Computed values

Crystal & Space group & measured & Theory & Remark & Result \\
\hline
MgTa2O4 & Pnnm & - & HSE06 & - & computed band gap 2.36 eV \\
SmAl3(BO3)4 & R32 & - & DD-r2SCANH & 4f levels left out & DD-r2SCANH minimum direct gap minus fundamental gap 0.07 eV \\
(0001) CdSb2O6 surface & P-31m & - & r²SCAN & may be polar & E_surf 1.74 J/m² \\
TcIr3 & P6_3/mmc & - & r²SCAN & - & formation energy from the elements -0.17 eV/atom \\
YVO4 & I4_1/amd & static permittivity = 9.9 (polycrystal, microwave dielectric measurement) & r²SCAN & - & total (electronic + ionic) dielectric constant 11.2 \\
Sr4UN4 & C2/m & - & r2SCAN+rVV10 & - & maximum on-site magnetic moment 0.89 μB; volume magnetization μ0M 0.04 T; abs((N_↑ − N_↓)/(N_↑ + N_↓)) at EF 70 %; lowest energy among non-FM spin configurations, referenced to FM 51 meV per magnetic atom \\
(012) La10Bi8O27 surface & P1 & - & r²SCAN & - & H adsorption energy at an anion site -0.26 eV \\
Ba2Cu(AsO4)2 & C2/m & - & HSE06 & - & computed direct band gap 4.26 eV; density 4.53 g/cm3; energy relative to the most stable decomposition products -24 meV per atom \\